First-principles data

DFT-HSE06 gives Mg2PbO4 (space group Fd-3m, No. 227) an elastic constant C44 of 94.37 GPa, a polycrystalline Poisson's ratio ν (Hill average) of 0.318, an aggregate compressional wave velocity V_P of 5.905 km s⁻¹, a S-wave velocity of the polycrystalline material of 3.052 km s⁻¹ and a Debye temperature from elastic wave velocities of 446.3 K.
As measured, LiBO2 (P21/c) has an optical gap of 7.56 eV (vacuum-UV transmission cutoff). DFT-PBEsol predicts that LiBO2 (space group Cc, No. 9) has a computed band-gap energy of 5.08 eV.
vdW-DF predicts that LaAgO (space group P4/nmm, No. 129) has a lowest ω_opt(Γ) (< 0 if imaginary) of 44.04 cm^-1.
LAK predicts that BaSrSi (space group Pnma, No. 62) has a computed band-gap energy of 0.30 eV.
Experimentally, unstrained Si (Fd-3m) has a smallest direct gap of 3.48 eV. DFT-HSE06 predicts that lonsdaleite Si (+1.5% biaxial strain in (0001), no Poisson relaxation) has a computed direct gap E_g,dir of 1.473 eV.
DFT-r2SCAN predicts that BaSrCa4La2Ni2 (space group I4/mmm) has a mass per unit volume of 3.526 g/cm³, an average nearest-neighbor distance of 3.035 Å, a lattice parameter a of 8.294 Å, a cell parameter along the c axis of 10.69 Å, a Sr–neighbour distance averaged over the 12 closest atoms of 4.027 Å and a Ba–neighbour distance averaged over the 12 closest atoms of 4.027 Å.
PET-MAD-S 1.6 (machine-learned potential) gives CsLi2Bi (space group Pmmn, No. 59) a V/N of 33.9 Å³/atom.
DFT-r2SCAN gives D022 VNi3 ([100], [001] shear strain component = +3.38%) an electronic density of states near the Fermi level (within about 0.2 eV) of 0.617 states/eV per atom, a mean Fermi velocity ⟨v_F⟩ of 2.902 10⁵ m/s, a strain energy E_s of 5.869 meV per atom and a σ_shear of 5.116 GPa.
MS-B86bl gives TaPt2 (space group Cmcm) a ΔE_f of -0.79 eV per atom.
SG4 predicts that CsSnGaF6 (space group P1, No. 1) (-2.4% uniaxial strain parallel to [001]) has a strain energy E_s of 0.962 meV per atom and a uniaxial stress (tension positive) of -0.324 GPa.
DFT-HSE06 gives ordered CdS0.2Te0.8 (space group I-4m2, No. 119) a computed direct gap E_g,dir of 1.452 eV.
DFT (LDA) predicts that CrTe2 (space group P6_3/mmc, No. 194) (remark: not the ground state; doubtful; without LO-TO splitting) has a maximum zone-center phonon frequency (no LO-TO splitting) of 341 cm^-1.
DFT-r2SCAN gives GeSi2 (space group C2/m) a lattice parameter a of 12.91 Å, a b-axis lattice constant of 3.897 Å, a cell parameter along the c axis of 5.509 Å, a mass per unit volume of 3.411 g/cm³, an average nearest-neighbor distance of 2.366 Å and an angle β between the conventional lattice vectors a and c of 115.2 degrees.
r2SCAN+D3(BJ)-ATM gives Na2Li2SnO4 (space group C2/m, No. 12) (remark: doubtful: it includes the strain energy of another functional's geometry) a ΔE_f of -1.96 eV per atom.
DFT-PBEsol gives TiPt2Ga (space group P63/mmc) a lowest ω_opt(Γ) (< 0 if imaginary) of 47.14 cm^-1.
DFT-r2SCAN gives YLuAgO2 (space group I4mm) a computed band-gap energy of 0.00 eV.
PET-OMat-S (machine-learned potential) predicts that Y2Pt2Ni (space group Immm, No. 71) has a G_H of 35.23 GPa, a modulus of elasticity (Hill average) of 96.36 GPa, a polycrystalline Poisson's ratio ν (Hill average) of 0.368, an aggregate compressional wave velocity V_P of 4.016 km s⁻¹, a S-wave velocity of the polycrystalline material of 1.838 km s⁻¹ and a Debye temperature from elastic wave velocities of 227.3 K.
DFT-HSE06 gives Cu2ZrS3 (space group C2/m, No. 12) a computed band-gap energy of 1.52 eV.
DFT-PBEsol gives CaCo2Si2 (space group I4/mmm, No. 139) (+1.2% biaxial strain parallel to (001)) (remark: without LO-TO splitting) a maximum zone-center phonon frequency (no LO-TO splitting) of 391 cm^-1.
HISS+SOC predicts that Na2CaHfTe4 (space group P2/m, No. 10) (-0.8% biaxial strain parallel to (001)) has a computed band-gap energy of 0.86 eV.
DFT-HSE06 predicts that Zn2SSe (space group P-4m2) (at 4.5 GPa) has a lattice parameter a of 3.861 Å, a cell parameter along the c axis of 10.89 Å, a mass per unit volume of 4.945 g/cm³, an average nearest-neighbor distance of 2.352 Å, a shortest S nearest-neighbour distance of 2.321 Å and a longest S bond length in the first coordination shell of 2.321 Å.
DFT-r2SCAN gives In3Al3N2As4 (space group P3m1) a lowest ω_opt(Γ) (< 0 if imaginary) of -63.27 cm^-1.
DFT-r2SCAN gives CdAlBiTe (space group R3m) a V/N of 33.6 Å³/atom.
HSE06+D3(BJ) predicts that ordered BiSeI0.25Br0.5Cl0.25 (space group Cm, No. 8) has a directional harmonic mean hole mass ⟨1/m_h*⟩⁻¹ of 1.691 mₑ, a G_H of 12.12 GPa, a modulus of elasticity (Hill average) of 31.12 GPa, a maximum zone-centre phonon frequency ω_max of the modelled cell of 189.9 cm^-1, a mixing energy relative to Bi2Se2IBr and Bi2Se2BrCl in the Pm structure of 4.449 meV per atom and a polycrystalline Poisson's ratio ν (Hill average) of 0.284.